First-principles data

Q: What does DFT (r2SCAN) give for Na₂FeSe₂ (Ibam) (remark: not the ground state)?
A: The largest spin moment on one atom is 3.398 μB.

Task: estimate the DFT-LDA result for Ba₂FeNbO₆ (barium iron niobate) (Fm3̄m) (remark: not the ground state).
Answer: largest spin moment on one atom 3.731 μB

Q: What does HSEsol give for an ErSeO₃Cl(010) slab (Pnma) (6.9 Å film)?
A: The largest spin moment on one atom is 2.955 μB.

Task: estimate the DFT (r2SCAN) result for a Rb₂ReBr₆(110) slab (Fm3̄m) (11.1 Å film) (remark: not the ground state).
Answer: largest spin moment on one atom 2.204 μB

Q: What does MGGAC give for ScCr₂AlO₆ (R3)?
A: The largest spin moment on one atom is 2.876 μB.

Task: estimate the DFT (r2SCAN) result for K₂H₂MnOF₅ (P2₁/m) (remark: not the ground state).
Answer: largest spin moment on one atom 3.426 μB

Task: estimate the r2SCAN+rVV10 result for a CaV₃O₈(110) slab (C2/m) (4.7 Å film).
Answer: largest spin moment on one atom 0.819 μB

Task: estimate the r2SCAN+rVV10 result for the (010) surface of FeBi2HfO6 (P21/c) (9.0 Å film).
Answer: largest spin moment on one atom 3.517 μB

Task: estimate the DFT (PBEsol) result for Ga₂Al₆B₈CN₁₅ (P1) (remark: doubtful).
Answer: largest spin moment on one atom 0.063 μB

Task: estimate the r2SCAN+D3(BJ) result for the neutral lithium vacancy in Li₂HOCl (P4mm) (40-atom cell) (remark: doubtful: the result may have an error that comes from the set-up or the analysis).
Answer: largest spin moment on one atom 0.124 μB

Task: estimate the DFT-LDA result for K₆Cd₆OCl₁₇ (C2).
Answer: largest spin moment on one atom 0.629 μB

Task: estimate the vdW-DF2 result for perovskite YTiO3 (Pnma).
Answer: largest spin moment on one atom 0.802 μB
Experimentally, it has an ordered moment of 0.753 μB (for Ti, 2 K, neutron powder diffraction).